- In2GaAs3 in I-4m2: DFT (PBEsol) (remark: without LO-TO splitting) highest phonon wavenumber at q = 0 (without LO–TO splitting) 241 cm⁻¹
- Nb<sub>2</sub>Mo in P-3m1: DFT (PBEsol) (remark: without LO-TO splitting) highest phonon wavenumber at q = 0 (without LO–TO splitting) 209 cm⁻¹
- hexagonal diamond Si in P63/mmc, +1.5% shear strain between [1-100] and [11-20]: DFT (PBEsol) (remark: without LO-TO splitting) highest phonon wavenumber at q = 0 (without LO–TO splitting) 505 cm⁻¹ [measured: unstrained Si (4-layer polytype, P63/mmc): highest zone-centre phonon 516 cm⁻¹ (powder, Raman at room temperature)]
- α-Zr: DFT (PBE) (remark: without LO-TO splitting) highest phonon wavenumber at q = 0 (without LO–TO splitting) 150 cm⁻¹
- HfTiSi in F-43m: DFT (PBEsol) (remark: without LO-TO splitting) highest phonon wavenumber at q = 0 (without LO–TO splitting) 252 cm⁻¹
- VFeP in F-43m: DFT (PBEsol) (remark: without LO-TO splitting) highest phonon wavenumber at q = 0 (without LO–TO splitting) 378 cm⁻¹
- TiRu<sub>3</sub>Nb<sub>2</sub> in P-3m1: DFT (PBEsol) (remark: without LO-TO splitting) highest phonon wavenumber at q = 0 (without LO–TO splitting) 217 cm⁻¹
- rock-salt HgS: DFT (PBEsol) (remark: without LO-TO splitting) highest phonon wavenumber at q = 0 (without LO–TO splitting) 147 cm⁻¹ [measured: HgS (cinnabar, P3121): highest zone-centre phonon 347.6 cm⁻¹ (powder, Raman spectroscopy)]
- hcp Cd: DFT (PBEsol) (remark: without LO-TO splitting) highest phonon wavenumber at q = 0 (without LO–TO splitting) 97 cm⁻¹
- α-Ti, (0001) plane strained biaxially by -2.4%, remaining dimensions unchanged: GFN1-xTB (tight binding) (remark: without LO-TO splitting) highest phonon wavenumber at q = 0 (without LO–TO splitting) 316 cm⁻¹
- B1 HfN: r2SCAN meta-GGA (remark: without LO-TO splitting) highest phonon wavenumber at q = 0 (without LO–TO splitting) 493 cm⁻¹
- MgAl<sub>2</sub>O<sub>4</sub> spinel in Fd-3m: DFT (PBEsol) (remark: without LO-TO splitting) highest phonon wavenumber at q = 0 (without LO–TO splitting) 746 cm⁻¹ [measured: highest zone-centre phonon 768 cm⁻¹ (cubic spinel, single crystal, confocal Raman)]
- Ga3NAs2 in I-4m2: DFT (PBEsol) (remark: without LO-TO splitting) highest phonon wavenumber at q = 0 (without LO–TO splitting) 435 cm⁻¹
- ordered Ta<sub>0.5</sub>Nb<sub>0.5</sub>Ag in P4/mmm: DFT (PBEsol) (remark: without LO-TO splitting) highest phonon wavenumber at q = 0 (without LO–TO splitting) 200 cm⁻¹
- ordered Zr<sub>0.75</sub>Hf<sub>0.25</sub>N in Cmmm: DFT (PBEsol) (remark: without LO-TO splitting) highest phonon wavenumber at q = 0 (without LO–TO splitting) 518 cm⁻¹
- rhombohedral BaTiO3 in R3m, +1.5% uniaxial strain along [0001]: DFT (PBEsol) (remark: without LO-TO splitting) highest phonon wavenumber at q = 0 (without LO–TO splitting) 529 cm⁻¹ [measured: unstrained BaTiO3 (R3m): highest zone-centre phonon 522 cm⁻¹ (single crystal, Raman scattering)]